First-principles data

Formula; Symmetry; Case; Theory; Result; lab value
Al7As3Sb4; R3m, #160; -; MGGAC; calculated smallest direct gap 1.627 eV; -
YInSc2Al2N6; Cm, #8; -; RS-DDH; calculated smallest direct gap 2.546 eV; -
HgMg5S4Te2; R3, #146; -; PBEsol; calculated smallest direct gap 1.373 eV; -
LaAuS2; P2_1/m, #11; under uniaxial strain of +1.2% in the [100] direction; HSE06; calculated smallest direct gap 2.301 eV; -
ordered Ga0.75Al0.25P0.5Sb0.5; Cmm2, #35; -; HSE06; calculated smallest direct gap 0.952 eV; -
ordered In0.2Ga0.2Al0.6As; R3m, #160; -; HLE17; calculated smallest direct gap 0.736 eV; -
ZrSi2C3; Imm2; -; evGW@r2SCAN; calculated smallest direct gap 0.847 eV; -
AgTlTe; Pnma, #62; under biaxial strain of +0.8% in the (001) plane; PBE0; calculated smallest direct gap 1.773 eV; -
Cs2Sb2STe2Se; P1; -; optB86b-vdW; calculated smallest direct gap 1.423 eV; -
Sr3Al2O6; I4/mmm, #139; -; HSE06; calculated smallest direct gap 3.837 eV; Sr3Al2O6 (Pa-3): band gap 6.3 eV
ordered Sc0.5In0.5N; Pmmn, #59; -; HSE12; calculated smallest direct gap 3.496 eV; -
ordered BaHf0.5Zr0.5O3; P4/mmm, #123; under biaxial strain of -0.8% in the (001) plane; r2SCAN; calculated smallest direct gap 3.943 eV; -
CdZn5Se3Te3; P3m1, #156; -; HISS+SOC; calculated smallest direct gap 0.987 eV; -
ordered K0.25Rb0.75ClF; Amm2, #38; applied [001]–[100] shear of +1.8%; mBJ; calculated smallest direct gap 4.345 eV; -
double perovskite LiLa2NbO6; -; under biaxial strain of -0.5% in the (001) plane; HISS; calculated smallest direct gap 5.939 eV; -
cubic ScN; -; under uniaxial strain of +3% in the [111] direction; HSEsol; "calculated smallest direct gap 1.787 eV; energy relative to the unstrained cell 13.65 meV/atom; uniaxial stress, positive in tension 13.35 GPa"; unstrained ScN (rock-salt, Fm-3m): smallest direct gap 2.1 eV
Y2CBr2; R-3m, #166; applied [11-20]–[0001] shear of +3.6%; rVV10; calculated smallest direct gap 0.893 eV; -
K2Tl3InBr6; C2, #5; under biaxial strain of +1% in the (001) plane; HSE06; calculated smallest direct gap 3.292 eV; -
Li2ZnSi; F-43m, #216; -; evGW@r2SCAN; calculated smallest direct gap 1.683 eV; -
orthorhombic BaTiO3; -; applied [001]–[010] shear of +0.75%; MGGAC; calculated smallest direct gap 3.317 eV; unstrained BaTiO3 (tetragonal, P4mm): smallest direct gap 3.13 eV (single crystal, 298 K, from k^2 extrapolation, optical absorption edge)
LiSrP; P-6m2, #187; under biaxial strain of -2.4% in the (11-20) plane; LDA; calculated smallest direct gap 0.922 eV; -
YBS3; C2/m, #12; -; vdW-DF2; calculated smallest direct gap 2.020 eV; -
CuAlCl4; I-4; -; vdW-DF3-opt2; calculated smallest direct gap 2.745 eV; CuAlCl4 (P-42c): optical gap 4.39 eV (powder, diffuse reflectance)
MgIn2SeS3; P1, #1; -; HSE06; calculated smallest direct gap 2.755 eV; -
KNa2BiBr6; R3, #146; -; HSE06; calculated smallest direct gap 4.583 eV; -
AgZnAsO4; I-4, #82; under biaxial strain of -0.75% in the (001) plane; HSE06; calculated smallest direct gap 3.369 eV; -
SiC; P3m1, #156; under biaxial strain of +1.5% in the (11-20) plane; GW (G0W0 from HSE06); calculated smallest direct gap 4.179 eV; unstrained SiC (3C, F-43m): smallest direct gap 6.0 eV (298 K)
Li3BrICl; Cc, #9; -; r2SCAN; calculated smallest direct gap 5.045 eV; -
BaGeAs2O8; C2/m; -2% biaxial strain in the (001) plane; r2SCAN; calculated smallest direct gap 3.996 eV; -
SrCu2SiS4; I-42m; -; r2SCAN; calculated smallest direct gap 1.724 eV; SrCu2SiS4 (P31): smallest direct gap 3.4 eV (powder, diffuse reflectance)
HfSnO4; Cmmm; at 3 GPa; SCAN; calculated smallest direct gap 3.064 eV; -
BaSr2CaSe4; P2/m; -2% uniaxial strain along [100]; HSE06; "calculated smallest direct gap 2.873 eV; energy relative to the unstrained cell 2.393 meV/atom; uniaxial stress, positive in tension -1.216 GPa"; -